- NbTiSi2 in Cmmm, No. 65, (001) in-plane biaxial strain of -1.2%: PBE+SOC density of states within about 0.2 eV of the Fermi energy 0.537 states/eV per atom
- beta-copper(I) tetraiodomercurate(II), +1.2% uniaxial deformation along [110]: PBEsol computed band-gap energy 0.6 eV [experiment: Cu2HgI4 (I-42m): band gap = 1.96 eV (film, optical measurement)]
- MgGeHf2O6 in R3, No. 146: LDA+U computed minimum direct band gap 2.955 eV
- Hg2ZnSSe2 in Cm: Stillinger-Weber (force field) bulk modulus B 62 GPa
- ordered NiGe0.4Si0.6 in P4/mmm, No. 123: PBEsol computed band-gap energy 0.0 eV
- NiRuSi2 in P2_1, No. 4, -3% uniaxial deformation along [001]: PBEsol lowest ω_opt(Γ) (< 0 if imaginary) 139.1 cm⁻¹
- AgLi in Cmcm, No. 63: PW91 density of states within about 0.2 eV of the Fermi energy 0.276 states/eV per atom, Fermi-surface average of vF 9.518 10⁵ m/s
- ordered In0.5Ga0.5P0.5As0.5 in P3m1, No. 156, -3% uniaxial deformation along [0001]: PBE lowest ω_opt(Γ) (< 0 if imaginary) 49.43 cm⁻¹
- BiMn2CuSe4 in Cm, No. 8, +2% uniaxial deformation along [010]: PBEsol electron effective mass 0.89 m_0
- AuLi5Cl6 in R3: PBE (remark: doubtful) direction-averaged hole mass mh (harmonic mean) 2.474 m_0
- SnZrTe4, two-dimensional (2D) nanosheet: r²SCAN work function φ 5.5 eV
- ordered SnPtS3.5Se0.5 in Cm, No. 8, +3% uniaxial deformation along [100]: r2SCAN+D3(BJ) electron effective mass 0.58 m_0
- ordered InP0.8As0.2 in R3m, No. 160: PET-MAD-S 1.6 (machine-learned potential) formation enthalpy -0.4 eV atom⁻¹
- Co2Ta9S6 in P-62m, No. 189: PBE density of states within about 0.4 eV of the Fermi energy 0.515 states/eV per atom
- ordered Hf0.5Zr0.25Ti0.25N in Cm, No. 8: PET-MAD-S 1.6 (machine-learned potential) (remark: without LO-TO splitting) highest Γ-point phonon frequency 559 cm⁻¹
- InSc6N7 in Immm, No. 71: LDA (remark: doubtful: the gap is so narrow that the bands may be inverted) electron effective mass 0.24 m_0